Computed values

Crystal & Space group & System & Method & Remark & ω$_{max}$(Γ) [cm⁻¹] & experiment \\
\hline
In$_{2}$NP & P3m1 & - & LDA & without LO-TO splitting & 493 & - \\
BCNb$_{4}$P$_{2}$ & P-3m1 & - & SevenNet-0 (machine-learned potential) & without LO-TO splitting & 502 & - \\
As$_{6}$Ga$_{7}$Sb & R3m & - & PET-OMAD-S (machine-learned potential) & without LO-TO splitting & 263 & - \\
Cl$_{2}$INa$_{3}$ & P-3m1 & +1.6% (0001) biaxial strain & GGA-PBE & without LO-TO splitting & 202 & - \\
MgO$_{2}$Zn & P-4m2 & - & GGA-PBEsol & without LO-TO splitting & 603 & - \\
wurtzite GaAs & P63mc & - & PBEsol+D3 & without LO-TO splitting & 271 & GaAs (P63mc): highest zone-centre phonon 267 cm⁻¹ (nanostructure, Raman scattering at room temperature) \\
MgCd2PAs & P3m1 & +1.2% uniaxial strain along [11-20] & GGA-PBEsol & without LO-TO splitting & 218 & - \\
H2NiO2 & P-3m1 & -0.75% biaxial strain in the (0001) plane & rev-vdW-DF2 & without LO-TO splitting & 3597 & unstrained H2NiO2 (P-3m1): highest zone-centre phonon 3639 cm⁻¹ (powder, 295 K, infrared absorption) \\
K4CuCrS4 & I222 & - & PET-OMat-S (machine-learned potential) & without LO-TO splitting & 325 & - \\
nantokite (ClCu) & - & +1.5% (110) biaxial strain & MS2 & without LO-TO splitting & 160 & unstrained ClCu (F-43m): highest zone-centre phonon 166 cm⁻¹ (4.2 K, inelastic neutron scattering) \\
Te$_{2}$Zr & P-3m1 & (0001) biaxial strain, ε$_{∥}$ = +1.5%, ε$_{⊥}$ = 0 & LDA & without LO-TO splitting & 216 & - \\
cubic SrF2 & Fm-3m & - & PBE+D3 & without LO-TO splitting & 278 & highest zone-centre phonon 383 cm⁻¹ (fluorite, 300 K) \\